First-principles data

We ran MACE-MPA-0+D3(BJ) (machine-learned potential) on Ba2YNbO6 (P4/mmm) (remark: without LO-TO splitting) and found that its maximum zone-center phonon frequency (no LO-TO splitting) is 766 cm^-1. In the lab, Ba2YNbO6 (Fm-3m) shows a highest zone-centre phonon of 806 cm⁻¹ (powder, Raman).